First-principles data

Crystal  Space group  System  Functional  Result  experiment
monoclinic As2Te3  Cm, monoclinic  -  r2SCAN+rVV10  volume 30.3 Å³/atom  As2Te3 (C2/m): volume 28.47 Å³/atom (diffraction)
Ag2MgSn3Se2S6  R-3m  -  r2SCAN meta-GGA  volume 22.9 Å³/atom  -
tetragonal OsNi30Si9  I4/m, tetragonal  -  r2SCAN meta-GGA  volume 10.5 Å³/atom  -
cubic Ni4ScLa  F-43m, cubic  -  r2SCAN meta-GGA  formation energy -0.32 eV/atom  -
tetragonal AlInBeSiP4  I-4, tetragonal  -  r2SCAN meta-GGA  shear modulus 55 GPa; Young's modulus 137 GPa  -
trigonal Bi2PbO6  P-31m, trigonal  -  r2SCAN meta-GGA  volume 16.0 Å³/atom  -
monoclinic SnPtSi22O48  C2/m, monoclinic  -  r2SCAN0  volume 7.9 Å³/atom  -
Li2W5S12  P2  -  derived from HSE06, and from the study of doping limits (r2SCAN+rVV10, against HSE06's band edges)  span between the two doping limits 0.58 eV  -
monoclinic DyICl2  C2/m, monoclinic  -  r2SCAN+rVV10  density 4.39 g/cm³; energy above competing phases 28 meV/atom  -
cubic VAg3Se4  P-43m, cubic  -  r2SCAN+rVV10  formation energy -0.33 eV/atom  -
orthorhombic AlTi3N  Cmcm, orthorhombic  -  r2SCAN meta-GGA  formation energy -1.09 eV/atom  -
orthorhombic Ca3TeO6  Pna21, orthorhombic  spin polarisation off  r2SCAN+rVV10  formation energy -2.64 eV/atom  -